crystal & space group & case & functional & remark & result & lab value \\
\hline
SrO & P4/nmm & - & MACE-MPA-0 (machine-learned potential) & - & E$_{form}$ -2.56 eV atom⁻¹ & SrO (Fm-3m): formation enthalpy -590.6 kJ/mol (298.15 K) \\
Ti-Co-Hg compound TiCo$_2$Hg & Fm$\bar{3}$m & - & r2SCAN & without LO-TO splitting & highest optical phonon frequency at Γ 234 1/cm & - \\
rutile SnO2 & P42/mnm & +1.5% biaxial strain in the (001) plane & rigid-ion Morse (force field) & - & V/N 12.2 Å³ per atom & unstrained SnO2 (P42/mnm): volume 11.91 Å³/atom (diffraction) \\
TlScF$_4$ (thallium scandium fluoride) & P4/mmm & under uniaxial strain of +2% in the [001] direction & PET-MAD-S 1.6 (machine-learned potential) & - & strain energy per atom 1.600 meV atom⁻¹; σ$_{uniaxial}$ (tensile > 0) 1.390 GPa & - \\
ZrPtS$_4$ (zirconium platinum sulfide) & P2/c & at 2 GPa & HSE06@PBE & - & calculated energy gap 1.27 eV & - \\
In4BrClI2 & Cm & - & r2SCAN & - & calculated energy gap 1.55 eV & - \\
AuSn$_8$Sb (gold tin antimonide) & C222 & - & r2SCAN & - & lattice constant a 6.518 angstrom; unit cell dimension b 12.53 angstrom; lattice parameter c 6.748 angstrom; D$_{calc}$ 7.644 g/cm^3; average nearest-neighbor distance ⟨d$_{NN}$⟩ 2.934 angstrom; shortest bond length from Sb to its first coordination sphere 3.165 angstrom & - \\
Au$_4$MnO$_4$ (gold manganese oxide) & I$\bar{4}$2m & under uniaxial strain of +0.75% in the [001] direction & PBE & - & net magnetic moment μ 0.08 μB per atom & - \\
SnZnO$_2$ (tin zinc oxide) & P$\bar{6}$m2 & - & MACE-MPA-0 (machine-learned potential) & - & E$_{form}$ -1.03 eV atom⁻¹ & - \\
Al-Sn compound AlSn & R$\bar{3}$m & - & PBE+D3(BJ) & - & V/N 22.0 Å³ per atom & - \\
Zn2STe & P-4m2 & -2% biaxial strain in the (001) plane & GW (G₀W₀@PBE) & - & calculated E$_g$^dir 1.520 eV & - \\
cubic In$_2$ZnS$_4$ & Fd$\bar{3}$m & - & PBE & - & V/N 22.7 Å³ per atom & volume 21.21 Å³/atom (diffraction) \\
Sc2MnSe4 & Fd-3m & - & LDA & - & net magnetic moment μ 0.71 μB per atom & saturation moment per atom 0.6786 μB (single crystal, in a saturating field, 0.5 K, pulsed-field magnetization to 23 T) \\
pyrite-type PtP2 & Pa-3 & +3% biaxial strain in the (001) plane, other dimensions held & r2SCAN & doubtful & directionally averaged hole effective mass (harmonic mean) 0.227 m_e & - \\
GeBr$_4$ & P2$_1$/c & +4.5% biaxial strain parallel to (001) & r²SCAN+D3(BJ) & - & first-shell Ge bond distance (max.) 2.285 angstrom; out-of-plane strain ε$_⊥$ for the (001) orientation -2.314 % & - \\
SbVN$_2$Cl$_2$ & - & two-dimensional structure, biaxial strain ε$_∥$ = -1.6% & PBE & doubtful & WF 5.64 eV & - \\